Calculated properties

| formula | space group | system | theory | remark | result | measured |
|---|---|---|---|---|---|---|
| MgSnO3 | P21/m | -2.4% uniaxial strain along [010] | optB88-vdW | - | theoretical band gap 1.96 eV | MgSnO3 (phase not stated): optical gap = 3.38 eV (film, direct allowed, spray-deposited from 1:1 Mg:Sn solution, annealed at 500 C, Tauc plot) |
| La2Co3AgSi4 | C222 | - | PBEsol+DMFT | - | largest lasting moment of a d shell in the paramagnet 0.620 μB; largest instantaneous moment of a d shell 1.504 μB; mass enhancement of the quasiparticles 1.806 | - |
| CuNb2Sb3 | P-4m2 | -1.5% uniaxial strain along [001] | r²SCAN | - | volume 19.7 Å³ per atom | - |
| SrMg2PtCd | I4mm | - | GGA-PBEsol | - | lowest optical phonon at the zone centre (negative if imaginary) 70.99 cm⁻¹; resistivity from phonons at 300 K (in the basal plane) 15.18 μΩ cm; resistivity from phonons at 300 K (along c) 13.35 μΩ cm; electron-phonon coupling constant λ 0.317; electrons' mean free path at 300 K 10.61 nm | - |
| IrRhZnAl | F-43m | -0.8% biaxial strain in the (110) plane | r²SCAN | - | lowest optical phonon at the zone centre (negative if imaginary) 180.8 cm⁻¹ | - |
| ZrIrCoAl | F-43m | +2.4% biaxial strain in the (001) plane | HSE | - | magnetic moment 0.25 μB per atom | - |
| Ga2AlB2P5 | R3m | on the lattice of Ga2AlB2As5 | PET-OMat-S (machine-learned potential) | without LO-TO splitting | highest zone-center phonon 677 cm⁻¹ | - |
| Ag2BiAsO6 | C2 | - | r²SCAN | - | formation energy -0.80 eV per atom | - |
| CdIrZn2 | I-4m2 | - | HSE | - | theoretical band gap 0.00 eV | - |
| Zr4LiCu | Cmmm | - | LDA | doubtful: it includes the strain energy of another functional's geometry | formation energy 0.02 eV per atom | - |
| Si3C | Pmn21 | -1.5% biaxial strain in the (100) plane, other dimensions held | Tersoff (force field) | - | energy relative to the unstrained cell 7.830 meV/atom; mean in-plane stress, positive in tension -6.031 GPa | - |
| MnTa2O6 | C2/m | - | r²SCAN | - | lowest optical phonon at the zone centre (negative if imaginary) -34.97 cm⁻¹ | - |
| PtNbSe4 | P2/m | - | r2SCAN+D3(BJ) | - | density of states within about 0.2 eV of the Fermi level 0.550 states/eV per atom | - |
| CaHgNi4 | F-43m | - | LAK | doubtful: the cells may be in different spin or electronic states, so their differences needn't come from the stated change | formation energy 0.07 eV per atom | - |
| B2 TiRu | - | - | HSE | - | volume 14.2 Å³ per atom | volume = 14.42 Å³/atom (diffraction) |
| Ga7NP6 | I-4m2 | - | GFN1-xTB (tight binding) | without LO-TO splitting | highest zone-center phonon 381 cm⁻¹ | - |
| PbFCl-type LaSeF | P4/nmm | - | HSE | - | theoretical band gap 1.99 eV | band gap = 2.2 eV |
| RbAg2AuS2 | C2/m | -0.8% biaxial strain in the (010) plane | r²SCAN | - | longest distance from Rb to its first shell of neighbours 4.139 Å | - |
| Mg4LaZn3 | P4/mmm | - | GGA-PBEsol | doubtful: the cell is unstable against strain in DFT | elastic constant C11 41.93 GPa; elastic constant C12 64.08 GPa; elastic constant C13 41.39 GPa; elastic constant C33 64.91 GPa; elastic constant C44 19.06 GPa | - |
| NaIn2I2Cl | C2/c | - | SCAN | - | theoretical band gap 1.88 eV | - |
| MoWFe8 | Cmmm | - | GGA-PBEsol | doubtful: it relaxed to a cell whose proportions differ from the given one's by over 8% | bulk modulus 234 GPa | - |
| AgHg2GaTe4 | I-42m | - | MACE-MPA-0 (machine-learned potential) | - | lowest optical phonon at the zone centre (negative if imaginary) 27.48 cm⁻¹ | - |
| La2Co4Ge3As | Amm2 | - | HSE | doubtful | formation energy -0.71 eV per atom | - |
| NiCu | R-3m | - | PET-OMat-S (machine-learned potential) | - | volume 11.2 Å³ per atom | - |